Computed values

Within LDA, pilsenite (Bi4Te3) is found to have an average volume per atom of 33.3 Å³/atom. When Bi4Te3 (R-3m) is measured, the volume is 34.22 Å³/atom (diffraction).
A sheet of TiBr3 (on the lattice of TiCl3) was studied in HSE06 (remark: doubtful: this k-mesh is coarse for a metal), where its ionisation energy equals 6.60 eV.
Within PBE, InScO3 in R3c (-3% biaxial strain in the (0001) plane) is found to have a ΔE vs. the undeformed cell of 22.85 meV atom⁻¹ and a mean biaxial stress (tension positive) of -9.884 GPa.
Within GLLB-SC, LiAg2Cl2Br in P3m1 (+3% biaxial strain in the (0001) plane) (remark: doubtful) is found to have a reciprocal of the direction-averaged inverse hole effective mass of 1.303 m_0.
Within rSCAN, Ti3VSi8 in Amm2 (remark: doubtful: it includes the strain energy of another functional's geometry) is found to have a formation energy per atom of -0.48 eV atom⁻¹.
Al4Ni3Pd in P4/mmm was studied in PET-OMat-S (machine-learned potential), where its formation energy per atom equals -0.70 eV atom⁻¹.
Within PBE, WMoS4 in P-6m2 is found to have a theoretical VBM–CBM gap of 0.80 eV. In experiments on WMoS4 (alloy, P63/mmc), the band gap is 1.4 eV (photoluminescence at ambient conditions).
Within LDA, PtTiS2Se2 in P3m1 (on the lattice of ZrPtS2Se2) is found to have a theoretical VBM–CBM gap of 0.00 eV.
Within GW (G0W0 from PBE), Mo2W2S7Se in P3m1 is found to have a theoretical VBM–CBM gap of 1.06 eV.
PdF2 in P4_2/mnm (on the lattice of NiF2) was studied in PBEsol, where its electronic DOS in a window of about ±0.2 eV centered on the Fermi energy equals 0.656 states/eV per atom.
collapsed tetragonal Fe2LaAs2 in I4/mmm was studied in MACE-MPA-0 (machine-learned potential), where its shear modulus (VRH average) equals 43.17 GPa, its VRH-averaged elastic modulus E equals 115.9 GPa, its single-crystal elastic constant C11 equals 204.2 GPa, its single-crystal elastic constant C12 equals 80.80 GPa, its single-crystal elastic constant C13 equals 106.4 GPa and its single-crystal elastic constant C33 equals 127.8 GPa.
Within PBE, PtCu4Al5 in C2/m is found to have a theoretical VBM–CBM gap of 0.00 eV.